1. Na₂In₂GeSe₆ (space group Cc): HSE computed least direct gap 2.37 eV, computed band gap with spin-orbit coupling 2.28 eV [expt.: band gap = 2.47 eV (powder, UV-vis-NIR diffuse reflectance), band gap = 2.47 eV (monoclinic)]
2. Ba₂TaN₃ (space group C2/c): r²SCAN net moment 0.00 μB per atom
3. BaWN₃(101̄) surface (space group P2₁/c): r²SCAN surface energy 0.88 J/m²
4. NaBaMn₄As₄ (space group P4/mmm): r²SCAN density 5.23 g/cm³, energy above competing phases 27 meV/atom, cohesive energy 3.51 eV/atom, states at Fermi level 0.16 per eV per atom
5. Fe₃Pd₅ (space group Cmmm): r²SCAN elongation of the equilibrium shape 1.015, flatness of the equilibrium shape 1, mean surface energy of the equilibrium shape 1.73 J/m², formation energy of a 5 nm particle 0.059 eV per atom, sphericity of the equilibrium shape 0.94
6. Na₂ZnBr₄ (space group Pnma), neutral Zn vacancy defect: r²SCAN+rVV10 change of the net moment by a vacancy 0.00 μB
7. NaZnPO₄ (space group P2₁/c): r²SCAN+rVV10 net moment 0.00 μB per atom
8. GeMoO4 (space group I41md): r²SCAN+U (on a learned potential's structures, which DFT didn't relax again where its forces were small, with any size correction from that potential's own relaxations) (remark: here with no correction for the supercell's size) migration barrier for O by vacancies along the easiest path 0.69 eV
9. Mg₂Fe₂ZrTi(PO₄)₆(011̄5) surface (space group R3): r²SCAN+U surface energy 0.83 J/m²
10. Hf₁₁N₁₂(211̄) surface (space group P1̄): GGA-PBEsol surface energy 1.68 J/m²
11. Bi₁₂GaO₂₀ (space group I23): r²SCAN shear modulus 29 GPa, Young's modulus 74 GPa
12. BeSnAsP(101̄) surface (space group Cc): r²SCAN+rVV10 surface energy 1.10 J/m²
13. Ta₅NbC₄ (space group C2/m): r²SCAN shear modulus 151 GPa, Young's modulus 382 GPa
14. KTe (space group P6₃/mmc): r²SCAN net moment 0.00 μB per atom
15. CaPt₄In₆ (space group I4̄2m): r²SCAN net moment 0.00 μB per atom
16. Sc₅SiS₄ (space group I4/m), pH: 7: a Pourbaix diagram (r²SCAN, with tabulated energies of ions and oxides) driving force to decompose in water at pH 7 and 0 V 1.66 eV per atom, share of its atoms other than O and H that dissolve or leave as gas at pH 7 and 0 V 40 %, volume of the solids with oxygen that it turns into at pH 7 and 0 V, over its own 1.0